* orthorhombic Mn2 Na1 O4 [#62]: r2SCAN meta-GGA average volume per atom 10.0 Å^3/atom
* monoclinic F5 Hg1 Rb3 [#15]: HSE06 hybrid DFT calculated bandgap 3.90 eV
* Ni3HgN [Pm-3m]: r2SCAN meta-GGA magnetic moment per atom 0.00 μB/atom
* monoclinic Fe1 H1 Mn1 O4 [#7]: r²SCAN+U mass density 4.82 g/cm3
* tetragonal Ge1 La1 Pt1 [#109], compare: elements: RPBE RPBE equilibrium volume 23.89 Å^3/atom, ΔEf (RPBE) -1.090 eV/atom
* hexagonal Au1 K1 Te1 [#194], share: 40: HSE06 with 40% exact exchange HSE06 bandgap (40% HF exchange) 0.57 eV
* orthorhombic Pt1 Si1 Zr1 [#62]: DFT (PBE) magnetic moment per atom 0.00 μB/atom
* rhombohedral Au1 Pd3 Sb6 Sn2 [#148]: r2SCAN meta-GGA mass density 8.65 g/cm3, E_hull (compound itself excluded from the hull) 45 meV atom⁻¹, cohesive energy (E_coh) 3.37 eV/atom, Fermi-level density of states 0.53 per eV per atom
* triclinic B1 Cu2 H3 S4 [#1]: an optimally tuned hybrid (PBE-based, with a spin-orbit correction) calculated smallest vertical gap minus fundamental gap at the optimally tuned hybrid level 0.29 eV
* tetragonal Hf2 Os1 Pt1 Sb2 [#122]: rev-vdW-DF2 magnetic moment per atom 0.00 μB/atom
* rhombohedral F12 Ni3 Zn2 [#148]: r²SCAN+U average volume per atom 11.2 Å^3/atom
* monoclinic Fe3 Mo1 O8 Zn2 [#8]: HSE06 hybrid DFT maximum local magnetic moment 4.01 μ_B, μ_0M_s 0.00 T
* trigonal Mg5 Pr3 Te8 [#156]: r2SCAN meta-GGA enthalpy of formation -1.25 eV/atom
* LiNbB3H [Cmcm]: r2SCAN meta-GGA mass density 4.22 g/cm3, cohesive energy (E_coh) 5.40 eV/atom, Fermi-level density of states 0.09 per eV per atom
* cubic La5 Rh3 Y2 [#199]: r2SCAN meta-GGA mass density 6.90 g/cm3, E_hull (compound itself excluded from the hull) 39 meV atom⁻¹, cohesive energy (E_coh) 4.97 eV/atom, Fermi-level density of states 0.71 per eV per atom
* galenobismutite (PbBi₂S₄): r²SCAN+rVV10 calculated bandgap 1.23 eV
* alpha-quartz GeO2 [P3121], compare: structure: PBE against the same structure E_PBE − E_PBE(lower structure in the trial's report) -4 meV atom⁻¹
* monoclinic H1 Ni1 O4 Ru1 [#6]: r²SCAN+U average volume per atom 10.7 Å^3/atom
* CsNaP3 [Fmmm]: HSEsol magnetic moment per atom 0.00 μB/atom
* orthorhombic Ag1 B1 Cs1 Te2 [#21]: r²SCAN+rVV10 magnetic moment per atom 0.00 μB/atom
* monoclinic As1 Bi2 Ir3 S3 [#5]: r²SCAN+D4 magnetic moment per atom 0.00 μB/atom
* rhombohedral Lu1 Mg2 O6 Ta1 [#146]: r2SCAN meta-GGA electronic contribution to the dielectric constant from r2SCAN 3.88
* triclinic Li1 Mo1 S2 [#2]: r2SCAN meta-GGA average volume per atom 15.4 Å^3/atom [expt.: volume 15.02 Å³/atom (diffraction)]
* tetragonal Er1 Fe1 Si1 [#129]: DFT (PBE) (remark: 4f moments left out) magnetic moment per atom 0.00 μB/atom